1. LiCu₂NiF₇ (space group C2/c): r2SCAN magnetization M 0.00 μB/atom
2. Rb₂MnCu₃F₁₀ (space group P1̄): PBE+U magnetization M 0.25 μB/atom
3. HfVCSi (space group R3m): PBEsol magnetization M 0.09 μB/atom
4. cubic SrRuO₃: TPSS (remark: not the ground state) magnetization M 0.42 μB/atom [lab value: SrRuO3 (orthorhombic): saturation moment per atom = 0.28 μB (low temperature)]
5. VO₂ (space group Imma): PBEsol magnetization M 0.33 μB/atom
6. CrNbS₂O₁₀ (space group P4), +2% uniaxial deformation along [100]: PBEsol magnetization M 0.19 μB/atom
7. IrCoAl₂ (space group P4/mmm): rSCAN magnetization M 0.08 μB/atom
8. NiVO₃ (space group Cmcm): vdW-DF magnetization M 0.49 μB/atom
9. TiNbO4 (space group I-4m2), +1.2% biaxial strain in the (001) plane: rSCAN magnetization M 0.11 μB/atom
10. RbTiSSe (space group Pmm2), using the KTiSSe cell parameters: r2SCAN magnetization M 0.25 μB/atom
11. Sr2MnFeO6 (space group P4/mmm), +1.5% biaxial strain in the (001) plane: PBE magnetization M 0.68 μB/atom
12. EuPbS2 (space group R-3m), -4.5% biaxial strain in the (0001) plane, other dimensions held: r2SCAN magnetization M 1.75 μB/atom
13. BaFe₂Ta₂O₉ (space group I4/mmm): PBE+U magnetization M 0.00 μB/atom
14. FeNbSe₄ (space group P6̄m2), +1.5% uniaxial deformation along [112̄0]: r2SCAN magnetization M 0.33 μB/atom
15. RuWO₅ (space group I4mm), using the SnWO₅ cell parameters: LDA magnetization M 0.43 μB/atom
16. CoPdF₄ (space group Cmmm): PBE (remark: doubtful: the run may have ended in a false, metastable or unconverged electronic or spin state) magnetization M 0.19 μB/atom
17. L10 CoNi (space group P4/mmm), at 15 gigapascals: r2SCAN magnetization M 1.26 μB/atom [lab value: CoNi (alloy, Fm-3m) at ambient pressure: saturation moment per atom = 1.235 μB (magnetic induction)]
18. NdO2 (space group Fm-3m), at 4 GPa: PBEsol+U magnetization M 1.09 μB/atom
19. Cs2MnSnTe4 (space group Fddd), +3.6% uniaxial strain along [010], other dimensions held: PBE magnetization M 0.62 μB/atom
20. GdO₂ (space group Fm3̄m), at 4 gigapascals: rSCAN magnetization M 2.00 μB/atom
21. YMn₃Ta₃Ge₆ (space group P6mm): r2SCAN magnetization M 0.79 μB/atom
22. Cr3Nb2WN6 (space group Cmmm): PBE magnetization M 0.54 μB/atom
23. MnCuCd₂ (space group P4/mmm), -1.2% isotropic strain within the (001) plane: PBEsol magnetization M 0.94 μB/atom
24. GaVTe4 (space group P-6m2): PBE+D3(BJ) (remark: doubtful: the cell's symmetry or starting geometry may have kept it from a lower structure) magnetization M 0.14 μB/atom
25. NiFe₂ (space group Fm3̄m): LDA magnetization M 2.01 μB/atom
26. MgCuZn₂O₄ (space group Pm): PBEsol magnetization M 0.12 μB/atom
27. FeCr₂O₄ (space group Fd3̄m), -2% isotropic strain within the (001) plane: r2SCAN+rVV10 magnetization M 0.29 μB/atom [lab value: unstrained FeCr2O4 (spinel, Fd-3m): saturation moment per atom = 0.12 μB (4 K)]
28. La₃NiO₆ (space group Cmc2₁): r2SCAN magnetization M 0.30 μB/atom
29. CdMnSSe (space group P3m1), FM state: TPSS magnetization M 1.25 μB/atom
30. Ni₂NbAsO₇ (space group Cm): r2SCAN magnetization M 0.00 μB/atom
31. FeNiGe₂O₆ (space group R3̄): RPBE (remark: not the ground state) magnetization M 0.60 μB/atom
32. NiAs-type CrSb (space group P63/mmc), at 5 GPa: PBEsol magnetization M 1.24 μB/atom